Computed values

With r²SCAN+SOC, we obtain for tetragonal intermetallic Cu2IrMg [P4/mmm, tetragonal] a volume of 13.3 Å³ per atom.
Calculations on 1T-SnSe2 [P-3m1] with r²SCAN+rVV10 yield a volume of 26.3 Å³ per atom. Measurements on it find a volume of 25.74 Å³/atom (diffraction).
Calculations on orthorhombic zinc silicide (Zn4Si) [Cmmm, orthorhombic] with r2SCAN yield a volume of 15.8 Å³ per atom.
Calculations on trigonal NbPt2SSe5 [P3m1, trigonal] with rVV10 yield a volume of 22.2 Å³ per atom.
With r2SCAN, we obtain for tetragonal barium iridium germanide (BaIrGe3) [I4mm, tetragonal] a volume of 21.3 Å³ per atom.
Calculations on ZrPt2S2Te4 [P3m1] (+1.5% biaxial strain in the (0001) plane) with BEEF-vdW yield a volume of 26.1 Å³ per atom.
Calculations on Cd2MgSeTe2 [Imm2] with r2SCAN yield a volume of 32.3 Å³ per atom.
Calculations on YPd [Cmcm] (-2.4% uniaxial strain along [010]) with HSE03 yield a volume of 22.3 Å³ per atom.
With r²SCAN-L, we obtain for HfZrSc2Ga4Sb4 [I4mm] a volume of 21.9 Å³ per atom.
With r2SCAN, we obtain for rhombohedral intermetallic Mo2Ru4AgAl [R-3m, rhombohedral] (-3.6% uniaxial strain along [0001]) a volume of 14.2 Å³ per atom.
Calculations on orthorhombic Hg4PbSe4Te [Imm2, orthorhombic] with optPBE-vdW yield a volume of 34.4 Å³ per atom.
With PET-OMat-S (machine-learned potential), we obtain for KLaIn2Br6 [R3] a volume of 41.9 Å³ per atom.